DFT results

wurtz-stannite Ag2CdSiS4, +1.6% (010) biaxial strain, out-of-plane dimension fixed / hybrid DFT (HSE06) / lowest optical phonon at the zone centre (negative if imaginary) 36.88 cm⁻¹
CdPtNiPb intermetallic in No. 216 / DFT (r2SCAN) (remark: without LO-TO splitting) / highest zone-center phonon frequency 131 cm⁻¹
As2 O1 S1 in No. 2 / rVV10 (remark: doubtful: the cell and its end members may not have kept one structure) / energy of mixing from AsS and AsO in the C2/m structure 31.66 meV/atom
hcp Al in No. 194, uniaxially strained by +1.6% along [0001] / EAM (force field) / volume 17 Å³ per atom [measured: unstrained Al (Fm-3m): volume 16.60 Å³/atom (diffraction)]
ordered TlGaS1.5Te0.5 in No. 156, 1.5 GPa / r2SCAN+D3(BJ) / calculated band gap 0.3 eV
MoPt2 intermetallic in No. 139 / rev-vdW-DF2 (remark: without LO-TO splitting) / highest zone-center phonon frequency 170 cm⁻¹
Ag2CdThTe4 in P2/m / DFT (r2SCAN) / volume 30 Å³ per atom
zirconium selenide ZrSe in No. 129 / PET-OMat-S (machine-learned potential) (remark: without LO-TO splitting) / highest zone-center phonon frequency 200 cm⁻¹
FeNbO4 in Cmmm / DFT (r2SCAN) (remark: not the ground state) / formation energy -2.3 eV per atom
PtPd6Cu intermetallic in No. 225 / DFT (r2SCAN) / lattice constant a 7.756 Å / density 12.77 g/cm³ / mean distance to the nearest neighbour 2.742 Å
Pt4 S5 Se5 Zr1 in No. 156 / rVV10 / density of states within about 0.4 eV of the Fermi level 0.216 states/eV per atom
ordered Mg0.75Hg0.25Te in No. 6, using the Cd3HgTe4 cell parameters / HSE03 / calculated smallest direct gap 1.589 eV
Cs4 O1 Rb2 Te2 in No. 12 / DFT (r2SCAN) / mean electron effective mass 0.34 electron masses
CdPtAgAu5 intermetallic in No. 71 / r2SCAN+rVV10 (remark: doubtful: it includes the strain energy of another functional's geometry) / energy of mixing from Pt2AgAu5 and Cd2AgAu5 in the I4/mmm structure -3.734 meV/atom
LaYMn2Co2Sb4 in C222 / PBEsol+DMFT / calculated band gap 0.0 eV
Al3InN4 in P-43m / hybrid DFT (HSE06) (remark: doubtful: it includes the strain energy of another functional's geometry) / energy of mixing from AlN and InN in the F-43m structure 59.13 meV/atom